Computed values

Calculations on CdSnSeO6 (P312) with HSE06 yield a volume of 12.1 Å³/atom. With AM05, we obtain for K2NiF4-type Ca2SiO4 a volume of 10.6 Å³/atom. Experiment gives Ca2SiO4 (P21/c) a volume of 12.37 Å³/atom (diffraction). With PET-OMat-S (machine-learned potential), we obtain for YZrPt4Al2 (P-6m2) a volume of 18.2 Å³/atom. With MACE-MPA-0 (machine-learned potential), we obtain for MgZn2O3 (Immm) a volume of 10.0 Å³/atom. With r2SCAN+SOC, we obtain for V5Ir (Cmmm) a volume of 13.2 Å³/atom. Calculations on D022 VAl3 (I4/mmm) with MACE-MPA-0 (machine-learned potential) yield a volume of 14.2 Å³/atom. With AM05, we obtain for K4Na4SOSe2 (I4mm) a volume of 25.9 Å³/atom. Calculations on C49 TiSi2 (Cmcm) with PBEsol yield a volume of 13.9 Å³/atom. In experiments on TiSi2 (Fddd), the volume is 14.14 Å³/atom (diffraction). Calculations on CaCu2Sn2 (C2/m) (-1.5% axial strain in the [001] direction) with r²SCAN yield a volume of 21.0 Å³/atom. With rMS-RPBEl, we obtain for Ba2Sr2Ag (P4/mmm) a volume of 55.9 Å³/atom. Calculations on Ag2CdGeS2Te2 (Fmm2) with HISS yield a volume of 27.2 Å³/atom. Calculations on FeRh2In (P4/mmm) with MACE-MPA-0 (machine-learned potential) yield a volume of 15.4 Å³/atom. Calculations on ordered CaMgSn0.5Ge0.5 (Imma) with r2SCAN+SOC yield a volume of 25.6 Å³/atom. Calculations on NaRb4NBr2 (R-3m) with MACE-MPA-0 (machine-learned potential) (remark: doubtful: it relaxed to a cell whose proportions differ from the given one's by over 8%) yield a volume of 37.4 Å³/atom. With SevenNet-0 (machine-learned potential), we obtain for Ti2N (P6_3/mmc) a volume of 11.9 Å³/atom. Measurements on Ti2N (I41/amd) find a volume of 12.58 Å³/atom (diffraction). With HSE06, we obtain for W2TaAl3 (Cmmm) a volume of 15.6 Å³/atom. With TM, we obtain for Ta5Pd (Cmmm) a volume of 17.3 Å³/atom. Calculations on Ba2N2I (C2/c) with r²SCAN yield a volume of 27.3 Å³/atom. Calculations on Mg2HfS3O (Cm) with r2SCAN+D3(BJ) yield a volume of 20.4 Å³/atom. With PBEsol, we obtain for Mn5Si (Cmmm) (at p = 4 GPa) a volume of 10.4 Å³/atom. Calculations on MgSc2ZrO (P4/mmm) with MACE-MPA-0 (machine-learned potential) yield a volume of 18.6 Å³/atom. With r2SCAN+rVV10, we obtain for Sr2MnO3 (Immm) a volume of 14.5 Å³/atom. With PET-OMAD-S (machine-learned potential), we obtain for rock-salt LiBr (Fm-3m) a volume of 19.8 Å³/atom. In experiments on LiBr (Fm-3m), the volume is 20.81 Å³/atom (diffraction). With PBEsol, we obtain for HfTiBS (R3m) a volume of 14.2 Å³/atom. Calculations on CaAuLi (Imm2) with r2SCAN+SOC yield a volume of 21.6 Å³/atom. Calculations on Ta3Ge5As (C2) with PET-MAD-S 1.6 (machine-learned potential) yield a volume of 16.0 Å³/atom. Calculations on Sc2AgP2O (C2/m) with r²SCAN yield a volume of 16.3 Å³/atom. Calculations on VRh (Cmmm) ((100) in-plane biaxial strain of +4.5%) with HSE06 yield a volume of 14.0 Å³/atom. In experiments on unstrained VRh (P4/mmm), the volume is 13.58 Å³/atom (diffraction). With rev-vdW-DF2, we obtain for ordered Cs1.5Rb0.5PdTe2 (C2) (at p = 2 GPa) a volume of 35.5 Å³/atom. Calculations on Sr3Sc2O6 (I4/mmm) with PET-MAD-S 1.6+D3(BJ) (machine-learned potential) yield a volume of 14.9 Å³/atom. With PBEsol, we obtain for InB4N3P2 (Cm) a volume of 9.9 Å³/atom. Calculations on Hf4NbVC6 (C2/m) with PET-OMat-S (machine-learned potential) yield a volume of 11.7 Å³/atom.